Simulation summary

Calculations on the iron cobalt aluminum carbide Fe₂CoAlC [P4/mmm] (under an applied pressure of 6 GPa) with DFT-PBEsol yield a V/N of 9.9 Å³ per atom. Calculations on Zn3S2Te [P63mc] with DFT-PBEsol yield a V/N of 21.9 Å³ per atom. Calculations on BaMgSeSO₈ [R3] (under an applied pressure of 5 GPa) with DFT-PBEsol yield a V/N of 12.1 Å³ per atom. Calculations on Cd₆LaSc intermetallic [P4/mmm] (ε_biax = +0.8% in the (001) plane) with PET-OMAD-S (machine-learned potential) yield a V/N of 22.6 Å³ per atom. Calculations on xenon [P6₃/mmc] with r2SCAN+rVV10 yield a V/N of 57.3 Å³ per atom. Calculations on Ba₃Sr₃SnPb₂Ge₃ [C2] with DFT-HSE06 yield a V/N of 34.9 Å³ per atom. Calculations on the barium strontium calcium sulfide Ba₂SrCaS₄ [Cmmm] with DFT-r2SCAN yield a V/N of 29.6 Å³ per atom. With PET-OMat-S (machine-learned potential), we obtain for the tin telluride Sn₂Te [C2/m] a V/N of 33.0 Å³ per atom. With DFT-PBEsol, we obtain for the yttrium indium gallium phosphide Y₂InGa₂P₅ [I4mm] a V/N of 19.8 Å³ per atom. With PET-OMat-S+D3(BJ) (machine-learned potential), we obtain for Sr₃GeO [Pnma] (under an applied pressure of 6 GPa) a V/N of 23.0 Å³ per atom. Measurements on Sr3GeO (Pnma) at ambient pressure find a volume of 25.73 Å³/atom (diffraction). With DFT-HSE06, we obtain for the zirconium cobalt nickel germanide Zr₂CoNi₃Ge₃ [Amm2] (ε_biax = +1% in the (001) plane) a V/N of 14.2 Å³ per atom. Calculations on the calcium aluminum niobium oxide Ca₂AlNbO₆ [Fm-3m] with DFT-r2SCAN yield a V/N of 11.3 Å³ per atom. With PET-OMat-S (machine-learned potential), we obtain for PuIn₃ intermetallic [P4/mmm] (ε_biax = +0.8% in the (001) plane) (remark: not the ground state) a V/N of 25.6 Å³ per atom. With DFT-PBEsol, we obtain for Fe14AlSi [Cmmm] a V/N of 10.9 Å³ per atom. With DFT-PBEsol, we obtain for GaSb [Pa-3] (+1.6% biaxial strain in the (111) plane) a V/N of 26.5 Å³ per atom. With DFT-PBEsol, we obtain for Fe6CN2 [P-31m] (at 20 GPa) a V/N of 8.4 Å³ per atom. With DFT-r2SCAN, we obtain for NbW₂Pt₂Al₄ intermetallic [C222] (under an applied pressure of 8 GPa) a V/N of 15.0 Å³ per atom. With DFT-PBEsol, we obtain for AgNi₃Cu₃Al intermetallic [R3m] a V/N of 11.9 Å³ per atom. Calculations on SnCd₂S₂Se [I4mm] with SevenNet-0 (machine-learned potential) (remark: doubtful: it relaxed to a cell whose proportions differ from the given one's by over 8%) yield a V/N of 24.1 Å³ per atom. With BEEF-vdW, we obtain for SbS [C2/c] (under an applied pressure of 3 GPa) a V/N of 26.0 Å³ per atom. Calculations on Au₄Ag₃In₃Sn₂ intermetallic [R3m] with DFT-PBEsol yield a V/N of 22.3 Å³ per atom. Calculations on C₆F₈O₄ [P-1] (-3% axial strain in the [100] direction) with rVV10 yield a V/N of 11.7 Å³ per atom. Calculations on CClN [R3m] with r2SCAN+D3(BJ)+SOC yield a V/N of 19.5 Å³ per atom. When CClN (Pmmn) is measured, the volume is 21.63 Å³/atom (diffraction). Calculations on MgCdZn4O6 [P3] (-1.5% biaxial strain in the (0001) plane) with MACE-MPA-0 (machine-learned potential) yield a V/N of 12.8 Å³ per atom.